Computed values

- MgGeO3 in P21/m: DD-RSH-CAM calculated lowest direct bandgap 7.119 eV [experimental value: MgGeO3 (Pbca): optical gap 5.68 eV (polycrystal, 295 K, diffuse reflectance)]
- GaAl2BAs4 in Pmm2, fixed GaAl2BP4 cell: SOGGA11-X calculated lowest direct bandgap 3.107 eV
- Ge3O4 in P21/c, +0.75% [001] uniaxial strain: mTASK calculated lowest direct bandgap 3.832 eV
- ordered HfS1.5Se0.5 in Pm, -1.5% equibiaxial strain in (100): HSE06+D3 calculated lowest direct bandgap 1.490 eV, energy relative to the unstrained structure 5.792 meV per atom, mean biaxial stress (tension positive) -2.585 GPa
- GaB2As3 in Imm2: HSE06 calculated lowest direct bandgap 1.499 eV
- SiP in P-3m1, +1% equibiaxial strain in (0001): optB88-vdW calculated lowest direct bandgap 1.609 eV [experimental value: unstrained SiP (Cmc21): band gap 1.71 eV]
- RbLi2BiBr3Cl3 in P1: r2SCAN calculated lowest direct bandgap 4.076 eV
- ZnIn2HfO6 (zinc indium hafnium oxide) in R3, fixed ZnIn2GeO6 cell: HSE06 calculated lowest direct bandgap 4.489 eV